crystal	space group	system	method	remark	V/N [Å³/atom]	experiment
Ca4TiN4	P-1	-	GGA-PBEsol	-	15.3	volume = 15.77 Å³/atom (diffraction)
InGa6P5As2	R3m	-0.75% uniaxial strain along [11-20]	PET-OMat-S (machine-learned potential)	-	22.3	-
CoAuIn3	P3m1	at 9 GPa	GGA-PBEsol	-	17.9	-
ZrRhPdAl	F-43m	-	mBEEF	-	15.9	-
Ca3AtI5	R3	-	HSE06+D3	-	42.7	-
AuAs	P4/nmm	-	r2SCAN+rVV10	-	19.0	-
Cu3Ti	Fm-3m	-	PET-OMat-S (machine-learned potential)	-	13.0	-
TlCdRhCl6	P312	-0.5% biaxial strain in the (10-10) plane	GGA-PBEsol	-	27.4	-
MgLa2Zn	P4/mmm	-	HSE06	-	29.3	-
SnSeTe	C2/m	-	GGA-PBEsol	-	27.4	-
AlIn3Si2S2	C2	-	LDA	-	24.7	-
Ga5As4Sb	R3m	-	GGA-PBEsol	-	23.8	-
CsRbZn2Sb2	P-3m1	-	GGA-PBEsol	-	34.0	-
Ba2CuAu	P63/mmc	-	LDA	-	34.4	-
MgAgSb	P63mc	-	GGA-PBEsol	-	22.2	MgAgSb (I-4c2): volume = 22.27 Å³/atom (diffraction)
Nb2TaC3	Immm	-	r²SCAN	-	11.2	-
ZrTiSb2	R-3m	-	LDA	-	21.9	-
LiAgIn2Se4	I-4	-	HSE12s	-	27.3	-
Li3NbSe2Te2	Cmm2	-	r²SCAN	doubtful: two programs disagree under PBEsol	33.4	-
B19 TiPt	-	-	optB86b-vdW	-	15.4	TiPt (Pm-3m): volume = 16.26 Å³/atom (diffraction)
Ti2GaN	R-3m	-	optB86b-vdW	-	12.9	-
Nb6VAl	Pm-3	-	r²SCAN	-	17.3	-
MgBi2O6	C2/m	-	AM05	-	14.2	-
Zr2S	P-3m1	-	HSE06	-	20.0	-